DFT results

formula	space group	system	measured	functional	remark	result
tetragonal TaZrCu (100)	I4mm	film thickness 8.6 Å	-	DFT (PBE)	doubtful: it includes the strain energy of another functional's geometry	surface energy 1.96 J/m²
cubic silver arsenate (Ag₃AsO₄)	P4̄3n	-	volume 14.31 Å³/atom (diffraction)	MACE-MPA-0 (machine-learned potential)	-	volume 15.3 Å³ per atom
GaAl5As6	Cm	Ge substituting for As (site 2 of 6), 1 in 18	-	DFT (PBE)	-	substitution energy 1.69 eV
rutile-type silica	-	neutral O vacancy, biaxially strained by +1.2% in the (001) plane, supercell of 24 atoms, silicon-rich	-	vdW-DF	doubtful: it includes the strain energy of another functional's geometry	formation energy 2.38 eV
alpha-zirconium monosilicide (010)	-	film thickness 3.8 Å	-	DFT (PBE)	doubtful: it includes the strain energy of another functional's geometry	surface energy 1.89 J/m²
orthorhombic thallium lead iodide (TlPbI₃)	Cmcm	(110) face, film thickness 4.4 Å	-	r2SCAN meta-GGA	-	surface energy 0.24 J/m²
PtPdSi	F-43m	Ag substituting for Pd, 1 in 8	-	MACE-MPA-0 (machine-learned potential)	-	substitution energy 1.54 eV
hexagonal TaW₂N₃	P6̄m2	neutral N vacancy (next to 3 Ta and 3 W), 24-atom cell, μi = μi(pure element)	-	r2SCAN meta-GGA	-	formation energy 1.61 eV
trigonal Sn₂GePb (112̄0)	P3m1	film thickness 4.5 Å	-	DFT-LDA	doubtful: the gap is so narrow that the bands may be crossed or inverted	calculated band gap 0.09 eV
L10 TiGa	P4/mmm	(101) surface, 9.1 Å film	-	DFT (PBE)	-	work function 4.31 eV
B1 barium sulfide	-	neutral interstitial Cu, S-rich environment, 32 atoms per supercell	-	DFT (PBEsol)	-	formation energy 1.83 eV
trigonal Ir₂Pd₂GeSi (112̄0)	P3m1	film thickness 6.2 Å	-	DFT (PBE)	-	density of states within about 0.2 eV of the Fermi level 0.521 states/eV per atom